Calculated properties

formula  space group  system  method  remark  result  expt.
CaTaIr  P4/nmm  -  r2SCAN  -  density of states within about 0.2 eV of the Fermi energy 0.626 states/eV per atom; direction-averaged Drude plasma frequency 3.947 eV; Drude plasma frequency for light polarized in the basal plane 4.631 eV; Drude plasma energy ħω_p along the c axis 1.958 eV; bulk resistivity × MFP, directional mean 15.88 10⁻¹⁶ Ω m²; product of resistivity and electron mean free path in the ab plane 11.50 10⁻¹⁶ Ω m²  -
Ag2CdSnSe2Te2  Fmm2  -  PET-OMAD-S (machine-learned potential)  -  formation energy from the elements -0.2 eV atom⁻¹  -
RbNa2Sc3Se6  Cm  -  LAK  doubtful: it includes the strain energy of another functional's geometry  formation energy from the elements -1.7 eV atom⁻¹  -
Ca2AsSb2  Immm  -  MACE-MPA-0 (machine-learned potential)  -  arithmetic mean of the Voigt and Reuss shear moduli 22.21 GPa; Young's modulus E in the Hill approximation 57.39 GPa; Hill-averaged Poisson ratio 0.292; polycrystalline longitudinal elastic wave velocity vl 3.953 km s⁻¹; vt (polycrystal) 2.142 km s⁻¹; Debye characteristic temperature from elastic data 236.2 K  -
Cr2Ge2STe3  R3m  -  SevenNet-0 (machine-learned potential)  doubtful: it relaxed to a cell whose proportions differ from the given one's by over 8%  formation energy from the elements -0.2 eV atom⁻¹  -
2H-silicon carbide  -  -  HSE06  -  calculated lowest direct band-gap energy E_dir 5.113 eV  SiC (3C, F-43m): smallest direct gap 5.8 eV (X5v-X1c critical point transition, assigned with band calculation, reflectivity)
HfNbSi2C4  P3m1  -1.5% biaxial strain in the (0001) plane  mBEEF  -  density of states within about 0.2 eV of the Fermi energy 0.363 states/eV per atom; ΔE vs. the undeformed cell 6.800 meV per atom; average in-plane normal stress (+ tensile, − compressive) -5.774 GPa  -
Zn2GeTe4  I-42m  -  r²SCAN+D3(BJ)-ATM  -  effective mass of electrons 0.50 m₀  -
hexagonal germanium dioxide  -  shear strain of +2.25% between the [1-100] and [11-20] directions  PBEsol  -  calculated lowest direct band-gap energy E_dir 3.388 eV  unstrained GeO2 (hexagonal, quartz type, P3121): band gap 6.6 eV
KNaAu2Te2  P-3m1  -  MACE-MPA-0 (machine-learned potential)  without LO-TO splitting  highest Γ-point phonon frequency 135 cm^-1  -
LaCoIn5  P4/mmm  -  PET-OMat-S (machine-learned potential)  without LO-TO splitting  highest Γ-point phonon frequency 172 cm^-1  -
CdS (cadmium sulfide)  R3m  under biaxial strain of +2.25% in the (0001) plane, other dimensions fixed  LDA  -  calculated electronic band gap 1.1 eV  unstrained CdS (P63mc): band gap 2.42 eV
WSTe  P3m1  -  LDA (VWN)  -  calculated electronic band gap 0.0 eV  -
LiAgO  F-43m  -  SOGGA  -  cell volume per atom 12 Å^3/atom  -
Ba4Zn4SiGePb2  Imm2  -  AM05  doubtful: it includes the strain energy of another functional's geometry  enthalpy of mixing ΔH_mix from the P-6m2 end members Ba2Zn2SiPb and Ba2Zn2GePb -0.094 meV per atom  -
CaBi2S4  C2/m  -  PBEsol  -  vt (polycrystal) 1.912 km s⁻¹; Debye characteristic temperature from elastic data 209.5 K  -
In6N3PAs2  P31m  -  PBEsol  without LO-TO splitting  highest Γ-point phonon frequency 490 cm^-1  -
MgTi4AlC2  P-6m2  -  SOGGA  -  formation energy from the elements -0.6 eV atom⁻¹  -
HfScIn  P4/nmm  -  HSE06  without LO-TO splitting  highest Γ-point phonon frequency 202 cm^-1  -
Na2TaBiO6  R3  (0001) biaxial strain, ε = +0.8%  PET-OMat-S (machine-learned potential)  -  ΔE vs. the undeformed cell 1.023 meV per atom; average in-plane normal stress (+ tensile, − compressive) 1.694 GPa  -
Ti4ZnCoN2  Amm2  (010) biaxial strain, ε = -2.4%  HISS  -  calculated electronic band gap 0.0 eV  -
CsKAuSb  P21/m  at 2 GPa  r²SCAN+D4  -  calculated lowest direct band-gap energy E_dir 1.094 eV  -
ordered Zn0.25Cd0.75Te  Amm2  -  PBEsol  -  cell volume per atom 34 Å^3/atom  -
GaAl2BSb4  R3m  -  PBEsol  -  stiffness matrix element C33 130.8 GPa; stiffness matrix element C44 29.27 GPa; Hill-averaged Poisson ratio 0.265; theoretical Vickers hardness (Hv, empirical model) 4.982 GPa; polycrystalline longitudinal elastic wave velocity vl 4.572 km s⁻¹; vt (polycrystal) 2.585 km s⁻¹  -
Y2ZnTiO6  R-3  -  LDA  doubtful  effective mass of electrons 2.43 m₀  -
Y2Ir2In  Immm  +3% biaxial strain in the (100) plane, other dimensions held  r2SCAN  -  lowest optical phonon frequency at Γ (imaginary shown as negative) 72.23 cm^-1  -
Al2STe2  Imm2  -  PBEsol  without LO-TO splitting  highest Γ-point phonon frequency 460 cm^-1  -
ordered AlAs0.5Sb0.5  P3m1  under 0.5 GPa  AM05  -  cell volume per atom 26 Å^3/atom  -
Ga9NAs8  P31m  -  PBEsol  -  formation energy from the elements -0.3 eV atom⁻¹  -
Ba2Ca2IBr7  Cm  -  DD-r²SCANH  -  calculated lowest direct band-gap energy E_dir 6.418 eV  -
Na3SbSe4 (sodium selenoantimonate)  I-42m  -  DSH  -  calculated electronic band gap 3.6 eV  -
YZrCu2  Fm-3m  -  PBEsol  doubtful  magnetic moment 0.1 Bohr magnetons per atom  -